Q: What does PBEsol give for alpha-CaF₂ (remark: without LO-TO splitting)?
A: The highest optical phonon frequency at Γ is 319 1/cm.
When it is measured, the highest zone-centre phonon is 320 cm⁻¹ (fluorite, Raman spectroscopy).

Task: estimate the GFN1-xTB (tight binding) result for Sn2Ge3Si3 (space group P3m1) (at 4 GPa) (remark: without LO-TO splitting).
Answer: highest optical phonon frequency at Γ 469 1/cm

Q: What does PBEsol give for α-CsCl (space group Pm-3m) (-1.5% biaxial strain in the (001) plane) (remark: without LO-TO splitting)?
A: The highest optical phonon frequency at Γ is 101 1/cm.
As measured, CsCl (Pm-3m) has a highest zone-centre phonon of 101 cm⁻¹ (film, far-infrared transmission).

Q: What does PBEsol give for Cd₃F₂Br₂Cl₂ (space group Fmmm) (uniaxial strain ε = +1% along [010]) (remark: without LO-TO splitting)?
A: The highest optical phonon frequency at Γ is 482 1/cm.

Q: What does PBEsol give for rocksalt VC (space group Fm3̄m) (remark: without LO-TO splitting)?
A: The highest optical phonon frequency at Γ is 571 1/cm.

Task: estimate the LDA result for In₂O (space group Pn3̄m) (at a pressure of 2 GPa) (remark: without LO-TO splitting).
Answer: highest optical phonon frequency at Γ 370 1/cm

Task: estimate the LDA result for rock-salt InN (space group Fm-3m) (remark: without LO-TO splitting).
Answer: highest optical phonon frequency at Γ 278 1/cm
Experiment gives InN (F-43m) a highest zone-centre phonon of 457 cm⁻¹ (film, Raman scattering).

Task: estimate the PET-OMat-S (machine-learned potential) result for WTiC (space group P3m1) (remark: without LO-TO splitting).
Answer: highest optical phonon frequency at Γ 672 1/cm

Task: estimate the LDA result for B2NP (space group P-6m2) (remark: without LO-TO splitting).
Answer: highest optical phonon frequency at Γ 1371 1/cm

Q: What does LDA give for fluorite-type CuAl₂ (ε_biax = -2% in the (001) plane) (remark: without LO-TO splitting)?
A: The highest optical phonon frequency at Γ is 324 1/cm.

Q: What does PET-MAD-S 1.6 (machine-learned potential) give for Cd5HgSe2Te4 (space group P3m1) (remark: without LO-TO splitting)?
A: The highest optical phonon frequency at Γ is 186 1/cm.

Q: What does PET-OMAD-S (machine-learned potential) give for AlInY₂N₄ (space group P2/m) (remark: without LO-TO splitting)?
A: The highest optical phonon frequency at Γ is 622 1/cm.